Crystal	Symmetry	System	Functional	Volume [Å3/atom]	lab value
NaRb$_{3}$H$_{4}$	Pmmm	Pmmm order	GGA-PBE	24.4	-
Zr2TiSiO8	I-4m2	+2% biaxial strain in the (001) plane	GGA-PBE	12.2	-
SnGeSi2O8	P2/m	-0.75% biaxial strain in the (001) plane	rigid-ion Morse (force field)	9.4	-
Li2O	Pn-3m	-	PET-OMAD-S (machine-learned potential)	11.8	Li2O (Fm-3m): volume 8.19 Å³/atom (diffraction)